Calculated properties

Au2AgIn (P4/mmm); PET-MAD-S 1.6 (machine-learned potential) (remark: without LO-TO splitting); top zone-centre optical mode: 148 1/cm
CsIO3 (Pmn2_1); PET-OMat-S (machine-learned potential); atomic volume: 21.9 Å³ per atom [measured: CsIO3 (R3m): volume = 20.37 Å³/atom (296 K, diffraction)]
Ga4B3P7 (R3m); PBEsol; effective mass of electrons: 0.32 m0
Zr2RuN3 (P-3m1); PBEsol; atomic volume: 10.9 Å³ per atom